Formula  Space group  observed  Method  Average volume per atom [Å³/atom]
Ca3Pd2Cu  Pnma  -  r²SCAN  24
ZrMnCu4  F-43m  -  r²SCAN  14
Sr2CaZn9  R-3m  -  r²SCAN  20
Sr6Pd5O15  C2  -  r²SCAN  14
CaRhIrSn2  P4/nmm  -  r²SCAN  21
TiIr3Ga2  P4/mmm  -  r²SCAN  14
TbCmV2O8  I-4m2  -  r²SCAN  14
BaMoTeO5F2  P21/c  volume 15.20 Å³/atom (293 K, diffraction)  r²SCAN  15
Ti2IBrCl2  Pmn21  -  r2SCAN+U+rVV10  28
Ba6PtS5  C2/m  -  r2SCAN+rVV10  32
CeY2PuO8  Pmmm  -  r²SCAN  13
TiTa14Cr  Cmmm  -  r²SCAN  18
Sc8TiGa2  C2/m  -  r²SCAN  22
PuWB4  Pbam  -  r²SCAN  11
Rb2KPuCl6  P21/c  -  r2SCAN+rVV10  33
Al5O8  P63mc  -  r²SCAN  9
NaAmNb4O12  I4/mmm  -  r²SCAN  13
lithium scandium double tungstate (LiScW2O8)  C2/c  -  r²SCAN  11
MgZr2Ni9  P4/mmm  -  r²SCAN  12
Fe2CoIr9  P4/mmm  -  r²SCAN  14
Ti2Rh6B  Fm-3m  -  r²SCAN  13
RbTlTcBr6  C2/c  -  r2SCAN+rVV10  36
BaMgZn2Al2  P-3m1  -  r²SCAN  23
SrMgSi2  Pnma  -  r²SCAN  23
Zr4AuZn5  C2/m  -  r²SCAN  18
Y5ZrIr6  Immm  -  r²SCAN  20
BaNd2PtO5  P4/mbm  BaNd2PtO5 (P-4b2): volume 15.00 Å³/atom (diffraction)  r²SCAN  15
YGeSbO5  Pbca  -  r²SCAN  14
YScMg  P4/nmm  -  r²SCAN  27
TaCrNi14  P4/mmm  -  r²SCAN  11
filled skutterudite NdFe4Sb12  -  -  r²SCAN  23
Sc3ZrPd4  R-3m  -  r²SCAN  18